How well do first-principles methods describe Pr3TiSb5 (P63/mcm)?

Volume. In the lab it is 26.33 Å³/atom (295 K, diffraction). Calculations give 27 Å³/atom with r2SCAN+rVV10 and 27.43 Å³/atom with r2SCAN.